{"compound": "fergusonite yttrium niobate", "space_group": "No. 15", "method": "HISS", "volume [Å³ per atom]": 12.1, "experiment": "volume = 12.22 Å³/atom (diffraction)"}
{"compound": "Mg2Hg3SSe4", "space_group": "No. 160", "method": "GW (G0W0@r2SCAN)", "calculated band gap [eV]": 0.54}
{"compound": "PF3", "space_group": "Ama2", "system": "at 2 GPa", "method": "HSE06+D3", "mean electron mass [electron masses]": 2.03}
{"compound": "Ca3SiO", "space_group": "No. 74", "system": "+1% uniaxial strain along [010]", "method": "DFT-PBEsol", "volume [Å³ per atom]": 20.5, "experiment": "unstrained Ca3SiO (Pnma): volume = 20.98 Å³/atom (diffraction)"}
{"compound": "Y4CuO7", "space_group": "No. 12", "method": "r2SCAN+rVV10", "energy of formation [eV per atom]": -3.36}
{"compound": "LiTaS3", "space_group": "No. 161", "method": "DFT (r2SCAN)", "volume [Å³ per atom]": 19.1}
{"compound": "C4H9NO4Se", "space_group": "No. 7", "method": "HISS", "calculated band gap [eV]": 5.77}
{"compound": "C5H5NO3S", "space_group": "No. 14", "system": "at 3 GPa", "method": "r2SCAN+D3(BJ)", "remark": "doubtful", "hole mass (harmonic mean over directions) [m_e]": 6.655}
{"compound": "V2Hf2O7", "space_group": "No. 12", "method": "DFT-PBEsol", "energy of formation [eV per atom]": -2.75}
{"compound": "O3-NaTiO2", "method": "DFT-PBEsol", "energy of formation [eV per atom]": -2.56}
{"compound": "mercuric fluoride (HgF2)", "space_group": "No. 136", "method": "AFQMC", "cohesive energy [eV/atom]": 2.260, "experiment": "HgF2 (Fm-3m): cohesive energy = 2.25 eV per atom (heats of formation)"}
{"compound": "RbAg2AuS2", "space_group": "No. 15", "method": "r2SCANh", "calculated smallest direct gap [eV]": 2.560}
{"compound": "Ba2MgHgO4", "space_group": "No. 10", "method": "DFT-PBEsol", "mean distance from the Mg site to its 2 nearest neighbours [Å]": 1.840}
{"compound": "orthorhombic indium vanadate", "method": "DFT-PBEsol", "calculated smallest direct gap [eV]": 3.132}
{"compound": "Pt2Ni3AgAl6", "space_group": "No. 38", "method": "DFT (r2SCAN)", "density of states within about 0.4 eV of the Fermi level [states/eV per atom]": 0.316}
{"compound": "NbW2S3Te3", "space_group": "No. 8", "system": "-1.2% biaxial strain in the (100) plane", "method": "DFT (r2SCAN)", "density of states within about 0.2 eV of the Fermi level [states/eV per atom]": 0.396}
{"compound": "Zr3Te2", "space_group": "No. 139", "method": "MS-PBEl", "calculated band gap [eV]": 0.00}
{"compound": "LiCrSe2", "space_group": "No. 166", "method": "r2SCAN+SOC", "largest spin moment on one atom [μB]": 3.156, "largest orbital moment on one atom, in size [μB]": 0.004}
{"compound": "TiMn4Al", "space_group": "No. 216", "system": "-4.5% biaxial strain in the (111) plane", "method": "DFT-PBEsol", "remark": "doubtful: two programs disagree under PBEsol", "refractive index at 589 nm": 3.312, "extinction coefficient at 589 nm": 4.270, "extinction coefficient at 193 nm": 2.335}
{"compound": "SbGaF6", "space_group": "No. 148", "method": "GW (G0W0@r2SCAN)", "calculated band gap [eV]": 6.48}
{"compound": "Mn3AlTe6", "space_group": "No. 6", "system": "at 1.5 GPa", "method": "SevenNet-0 (machine-learned potential)", "volume [Å³ per atom]": 27.4}
{"compound": "WSn2S6", "space_group": "No. 148", "method": "DFT (r2SCAN)", "calculated band gap [eV]": 0.00}
{"compound": "Bi2Sb4SeTe8", "space_group": "No. 156", "method": "HSE06+D3", "lattice constant a [Å]": 4.265, "lattice constant c [Å]": 30.74, "density [g/cm³]": 6.874, "mean distance to the nearest neighbour [Å]": 3.006, "shortest distance from Bi to its first shell of neighbours [Å]": 3.030, "longest distance from Bi to its first shell of neighbours [Å]": 3.218}
{"compound": "U2Ni3Al", "space_group": "No. 194", "system": "+0.8% uniaxial strain along [11-20]", "method": "DFT (LDA)", "density of states within about 0.4 eV of the Fermi level [states/eV per atom]": 1.935, "spin polarisation near the Fermi level [%]": 10.61, "largest spin moment on one atom [μB]": 0.515}
{"compound": "MoAg4", "space_group": "I4/m", "method": "vdW-DF2", "net moment [μB per atom]": 0.57}
{"compound": "Y2PbC", "space_group": "P63/mmc", "method": "SevenNet-l3i5 (machine-learned potential)", "elastic constant C44 [GPa]": 41.50, "Poisson's ratio (Hill average)": 0.273, "longitudinal speed of sound in a polycrystal [km/s]": 4.319, "transverse speed of sound in a polycrystal [km/s]": 2.413, "elastic Debye temperature [K]": 281.4}
{"compound": "BaAu2GeS2Se2", "space_group": "No. 18", "method": "mBEEF", "mean electron mass [electron masses]": 0.35}
{"compound": "GdCu2Al3", "space_group": "P6/mmm", "method": "DFT-PBEsol", "remark": "without LO-TO splitting", "top optical phonon [cm⁻¹]": 463}
{"compound": "ruthenium(IV) oxide (RuO2)", "space_group": "No. 12", "system": "-0.5% biaxial strain in the (001) plane", "method": "WC", "density of states within about 0.2 eV of the Fermi level [states/eV per atom]": 0.545}
{"compound": "TlNiScF6", "space_group": "No. 149", "method": "optB88-vdW", "energy of formation [eV per atom]": -3.04}
{"compound": "C2H6N10O2", "space_group": "No. 2", "system": "+2% biaxial strain in the (001) plane, other dimensions held", "method": "r2SCAN+D4", "remark": "doubtful", "hole mass (harmonic mean over directions) [m_e]": 6.759}
{"compound": "HfPSe", "space_group": "No. 71", "method": "PET-OMat-S (machine-learned potential)", "remark": "without LO-TO splitting", "top optical phonon [cm⁻¹]": 340}